Q: What does r2SCAN meta-GGA give for B6LuW2 (space group P6/mmm, No. 191)?
A: The volume is 9.2 Å^3/atom.

Q: What does DFT (PBE) give for Hf5Mg2O12 (space group P-1, No. 2)?
A: The volume is 11.8 Å^3/atom.

Q: What does DFT (PBE) give for molybdenum borocarbide (space group Cmcm, No. 63)?
A: The volume is 10.4 Å^3/atom.

Task: estimate the r2SCAN+U result for CoFeNaO3 (space group Cc, No. 9).
Answer: volume 13.0 Å^3/atom

Q: What does r2SCAN+rVV10 give for Ba2Sb (space group Pnma, No. 62)?
A: The volume is 41.5 Å^3/atom.

Q: What does r2SCAN meta-GGA give for IrSiTa (space group F-43m, No. 216)?
A: The volume is 17.3 Å^3/atom.
Experimentally, IrSiTa (Pnma) has a volume of 14.64 Å³/atom (diffraction).

Task: estimate the DFT (PBEsol) result for manganese orthogermanate (space group I-42d, No. 122).
Answer: volume 12.8 Å^3/atom

Q: What does HSEsol give for I2SSn2 (space group C2/m, No. 12)?
A: The volume is 35.2 Å^3/atom.
When I2SSn2 (Pnma) is measured, the volume is 32.63 Å³/atom (diffraction).

Task: estimate the r2SCAN meta-GGA result for CoPSi (space group Pmn2_1, No. 31).
Answer: volume 12.9 Å^3/atom

Task: estimate the DFT (PBE) result for B2CSc (space group Pbam, No. 55).
Answer: volume 9.3 Å^3/atom

Task: estimate the r2SCAN+D4 result for Al2Si3O8(OH)2 (space group P1).
Answer: volume 10.8 Å^3/atom

Q: What does r2SCAN meta-GGA give for LaHf4Zn8 (space group P6/mmm)?
A: The volume is 17.9 Å^3/atom.

Task: estimate the r2SCAN+D4 result for C2H4O2Se (space group P-1, No. 2).
Answer: volume 11.3 Å^3/atom

Q: What does HSE06 hybrid DFT give for gallium monoxide (space group P2_1/m, No. 11)?
A: The volume is 12.2 Å^3/atom.

Q: What does r2SCAN meta-GGA give for BaAgSF (space group P4/nmm)?
A: The volume is 21.1 Å^3/atom.

Task: estimate the DFT (PBE) result for HgTe2Zn (space group P-4m2, No. 115).
Answer: volume 33.0 Å^3/atom